We ran DFT-HSE06 on the neutral H interstitial in trigonal F6 Ir1 Na1 Rb1 [P312] (periodic cell with 27 atoms) and found that its computed largest energy gap near the Fermi level is 2.556 eV, its computed gap between the highest occupied and lowest unoccupied levels is 0.078 eV, its total spin magnetic moment of the cell is 2 μB and its largest on-site spin moment is 0.635 μB.

When Br substituting for S in rhombohedral Au1 Ga1 S2 [R-3m] (doped with 12.5% bromine) is calculated with DFT-HSE06, the computed largest energy gap near the Fermi level is 0.778 eV and the computed gap between the highest occupied and lowest unoccupied levels is 0.000 eV.

When In substituting for Zn (site 3 of 3) in Zn3Mo2O9 [P21/m] (1 in 6) is calculated with DFT-HSE06, the computed largest energy gap near the Fermi level is 3.968 eV and the computed gap between the highest occupied and lowest unoccupied levels is 0.000 eV.

When C substituting for N (next to 2 Al and 2 Sc) in tetragonal Al3 N8 Sc5 [P-4] (1 of 16 replaced) is calculated with DFT-HSE06, the computed largest energy gap near the Fermi level is 2.055 eV, the computed gap between the highest occupied and lowest unoccupied levels is 2.055 eV, the total spin magnetic moment of the cell is 1 μB and the largest on-site spin moment is 0.513 μB.

When monoclinic B23 Pd1 Si8 [Cm] is calculated with DFT-HSE06, the computed largest energy gap near the Fermi level is 0.480 eV and the computed gap between the highest occupied and lowest unoccupied levels is 0.000 eV.

We ran r2SCAN+D3(BJ)+SOC on a neutral H interstitial in Mo2S3Te [P2/m] (24-atom cell) and found that its computed largest energy gap near the Fermi level is 0.406 eV and its computed gap between the highest occupied and lowest unoccupied levels is 0.000 eV.

We ran DFT-HSE06 on Zn2Sn2AsSb3 [C2] and found that its computed largest energy gap near the Fermi level is 0.423 eV and its computed gap between the highest occupied and lowest unoccupied levels is 0.423 eV.

We ran DFT-HSE06 on a neutral vacancy on the Sb sublattice (site 3 of 5) in triclinic Al6 Ga4 P5 Sb5 [P1] (periodic cell with 40 atoms) (remark: doubtful) and found that its computed largest energy gap near the Fermi level is 0.392 eV and its total spin magnetic moment of the cell is 0.999 μB.

When trigonal Bi2 Cs1 K2 Rb3 [P3m1] is calculated with evGW0@r2SCAN, the computed largest energy gap near the Fermi level is 0.338 eV and the computed gap between the highest occupied and lowest unoccupied levels is 0.338 eV.

We ran mTASK on As substituting for O in β-BeO (1 of 16 replaced) and found that its computed largest energy gap near the Fermi level is 4.550 eV and its computed gap between the highest occupied and lowest unoccupied levels is 1.469 eV. When undoped BeO (P63mc) is measured, the band gap is 10.6 eV.

When Sn3O4 [P21/c] is calculated with HSE06+D3(BJ), the computed largest energy gap near the Fermi level is 2.516 eV and the computed gap between the highest occupied and lowest unoccupied levels is 2.516 eV. As measured, Sn3O4 (P21/c) has a band gap of 2.46 eV (powder, nanostructure, UV-vis diffuse reflectance).

When TiSnPt2S8 [P3m1] is calculated with HSEsol, the computed largest energy gap near the Fermi level is 0.650 eV and the computed gap between the highest occupied and lowest unoccupied levels is 0.650 eV.